Computed values

Q: What does SevenNet-0+D3(BJ) (machine-learned potential) give for Mg2Cd2ZnHgO6 [Cm]?
A: The incompressibility is 105 GPa.

Task: estimate the PBE+D3(BJ) result for an isolated sheet of HfTaSe4 [P2/m] (1-layer-thick film).
Answer: work function Φ 4.8 eV

Q: What does HSE06 give for MgZn3S2Se2 [P3m1]?
A: The calculated VBM–CBM gap is 2.5 eV.

Task: estimate the revPBE+D3(BJ) result for an isolated sheet of As2S3 (diarsenic trisulfide).
Answer: electron affinity 3.7 eV

Task: estimate the PBEsol result for P substituting for Ge in LiAlGe [F-43m] (1 in 16).
Answer: near-Fermi-level density of states (DOS, window half-width ≈ 0.4 eV) 0.095 states/eV per atom

Task: estimate the PET-OMAD-S (machine-learned potential) result for PtCd2 [Fm-3m].
Answer: volume per atom 21 A^3/atom

Task: estimate the r2SCAN result for the (0001) surface of dhcp Al [P63/mmc] (16.5 Å film).
Answer: surface energy 0.9 J/m^2
In experiments on Al (Fm-3m), the mean surface energy is 1.14 J/m² (at 23-32% of melting temperature, possibly oxidized surface, void annealing).

Q: What does PBEsol give for a (11-20) slab of AgAlS2 (silver aluminum disulfide) [P3m1] (15.7 Å thick film)?
A: The valence band maximum below the vacuum level is 5.8 eV.

Q: What does rev-vdW-DF2 give for an isolated sheet of 2H-tungsten disulphide [P6_3/mmc] (3-layer)?
A: The valence band maximum below the vacuum level is 5.4 eV.
In experiments on WS2 (R3m), the ionisation energy is 5.74 eV (film, 1 layer).

Q: What does MACE-MPA-0+D3(BJ) (machine-learned potential) give for Y2Ga2AlInN6 [P1]?
A: The modulus of rigidity (Hill average) is 52.16 GPa, the Hill-averaged Young's modulus is 139.8 GPa, the highest zone-center phonon frequency of the computed cell is 683.7 1/cm and the alloy formation enthalpy from the Cm parent compounds YGaAlN3 and YGaInN3 is -6.864 meV/atom.

Task: estimate the PBE result for GaScO3 [C2/m].
Answer: volumetric mass density 4.433 g cm⁻³, average nearest-neighbor distance 1.909 Å, cell length a 12.97 Å, b-axis lattice constant 3.198 Å, lattice parameter c 6.013 Å and β (conventional cell) 102.4 °

Q: What does PBEsol give for a (11-20) slab of CrZnTe2 [R-3m] (5.9 Å thick film) (remark: not the ground state)?
A: The near-Fermi-level density of states (DOS, window half-width ≈ 0.2 eV) is 0.497 states/eV per atom, the spin polarisation of the electronic states near the Fermi level is 38.57 % and the highest spin moment of any atom is 3.536 μ_B.